DFT results

Cu3Au-type Pt3Sn (7.5 GPa) was studied in MACE-MPA-0 (machine-learned potential), where its lowest zone-center optical phonon frequency (negative if imaginary) equals 92.79 cm-1. marcasite-type ruthenium diarsenide in Pnnm was studied in PBE (remark: without LO-TO splitting), where its highest Γ-point phonon frequency equals 292 cm-1. Within PBE, Ta2NbCN2 in Imm2 ((001)-plane biaxial strain: -2%) is found to have an a of 5.754 Å, a lattice parameter b of 9.047 Å, a cell length c of 5.301 Å, a calculated density of 11.91 g/cm^3, an average distance from each atom to its closest neighbor of 2.086 Å and a shortest bond length from C to its first coordination sphere of 2.090 Å. Within MACE-MPA-0+D3(BJ) (machine-learned potential), Cu2InGaO4 in P-3m1 is found to have a c44 of 24.28 GPa, a ν_H of 0.355, a polycrystalline longitudinal sound velocity of 5.535 km/s, a transverse wave speed c_T in a polycrystalline solid of 2.624 km/s and a Θ_D (elastic) of 377.3 K. An isolated sheet of HgCdCl4 was studied in PBEsol, where its EA equals 4.8 eV. CrP in P63/mmc (started as NiAs type) was studied in PET-OMat-S (machine-learned potential), where its Voigt–Reuss–Hill shear modulus equals 136.7 GPa, its VRH-averaged elastic modulus E equals 327.5 GPa and its energy relative to the Pnma phase equals 54.36 meV/atom. Within r2SCAN, ZnRuP2 in R3m is found to have a D(E) averaged from about 0.2 eV below to about 0.2 eV above E_F of 0.674 states/eV per atom and an average electron speed at the Fermi level of 3.965 10⁵ m/s. w-aluminium nitride was studied in HSE06@PBE, where its computed minimum direct band gap equals 5.620 eV. In experiments on it, the band gap is 6.2 eV (adamantine, 300 K). Within GW (G₀W₀@PBEsol), wurtzite aluminium arsenide in P63mc ([0001], [11-20] shear strain component = +1.5%) (remark: doubtful: the k-points may have missed a band edge, or a crossing of bands) is found to have a computed VBM–CBM gap of 2.3 eV. In the lab, unstrained AlAs (F-43m) shows a band gap of 2.16 eV (approximate). Within PBEsol, SiO2 in P6222 (+0.5% biaxial strain in the (0001) plane) is found to have an electron band mass of 0.52 m0. When SiO2 (amorphous) is measured, the electron mass is 0.5 m_e (film, tunnelling effective mass, thermally grown thin oxide, Fowler-Nordheim tunnelling). A sheet of Bi3Sb3SeS2Te6 (-1.6% biaxial strain in its plane) was studied in HSE06@PBE (remark: doubtful), where its EA equals 3.5 eV. BST 50/50 in Cm was studied in PBEsol, where its computed VBM–CBM gap equals 2.1 eV. Experimentally, Ba0.5Sr0.5TiO3 (alloy, Pm-3m) has an optical gap of 3.96 eV (film). Within MACE-MPA-0 (machine-learned potential), cubic perovskite lead hafnium oxide is found to have a polycrystalline longitudinal sound velocity of 5.360 km/s, a transverse wave speed c_T in a polycrystalline solid of 2.939 km/s and a Θ_D (elastic) of 401.2 K. Within r²SCAN+rVV10, InAlO3 in P63/mmc is found to have a computed minimum direct band gap of 3.322 eV. Within PBEsol, cubic BAs in F-43m is found to have an E_f of 0.0 eV atom⁻¹. VAg3 in Pm-3m (uniaxial strain ∥ [111]: +0.5%) was studied in PBE, where its magnetization M equals 0.9 μB/atom. Within LDA, Pt2Pd3Ge2Sn3 in P3m1 (6 GPa) is found to have a computed VBM–CBM gap of 0.0 eV. Within PBE, L12 Ni3Fe in Pm-3m is found to have a D(E) averaged from about 0.2 eV below to about 0.2 eV above E_F of 0.754 states/eV per atom, a spin polarization near the Fermi level of -58.61 %, a Voigt–Reuss–Hill shear modulus of 97.46 GPa, a VRH-averaged elastic modulus E of 250.9 GPa, a c11 of 279.7 GPa and a c12 of 155.0 GPa. Measurements on Ni3Fe (Pm-3m) find a C11 of 246 GPa (298 K) and a C12 of 153.8 GPa (rectangular parallelepiped resonance). SrMn2BiO6 in I4mm (spins ferromagnetic) was studied in HSE06, where its computed VBM–CBM gap equals 0.0 eV. Within PBEsol, Sn7Si in P3m1 ((10-10) in-plane biaxial strain of +1.5%, no out-of-plane cell relaxation) is found to have a strain-induced change in total energy of 4.838 meV/atom and an average of the two in-plane principal stresses (tension taken as positive) of 1.520 GPa. Within SevenNet-0 (machine-learned potential), La2CdO4 in I4/mmm (4 GPa) is found to have a V/N of 15 Å³ per atom. Within RPBE, WMoN2 in Pmm2 is found to have a D(E) averaged from about 0.2 eV below to about 0.2 eV above E_F of 0.548 states/eV per atom. Within LDA, wurtzite-derived zinc silicon nitride is found to have a computed VBM–CBM gap of 3.7 eV. titanium(IV) oxide in Fd-3m was studied in HSEsol, where its computed minimum direct band gap equals 4.824 eV. In experiments on TiO2 (anatase, I41/amd), the smallest direct gap is 3.5 eV. Within PBEsol, fluorite-type cobalt disilicide in Fm-3m is found to have an electronic density of states at the Fermi level N(E_F) of 0.339 states/eV per atom and an average electron speed at the Fermi level of 7.613 10⁵ m/s. Within LDA, Sr2ZnN2 in I4/mmm (+1% biaxial strain in the (100) plane) is found to have a strain-induced change in total energy of 2.101 meV/atom and an average of the two in-plane principal stresses (tension taken as positive) of 1.854 GPa. Within PBEsol, tritantalum pentanitride in Cmcm ((001)-plane biaxial strain: -2%) is found to have a longest N–neighbour distance in the first coordination sphere of 2.221 Å and an ε_⊥ (normal to the (001) plane) of 1.675 %. Within LDA, Mo2S2SeTe in P3m1 is found to have a V/N of 19 Å³ per atom. Al9PtNi2 in P4/mmm was studied in PET-OMat-S (machine-learned potential), where its V/N equals 14 Å³ per atom. cubic calcium titanium trioxide was studied in GW (G₀W₀@LDA), where its computed VBM–CBM gap equals 3.4 eV. Experiment gives CaTiO3 (Pnma) a band gap of 3.4 eV (single crystal). Within PBE, HgZnTe2 in R3m ((11-20)-plane biaxial strain: +3.6%) is found to have a lowest zone-center optical phonon frequency (negative if imaginary) of 32.20 cm-1. LuTiSeO6 in P312 was studied in PBE, where its E_f equals -2.2 eV atom⁻¹.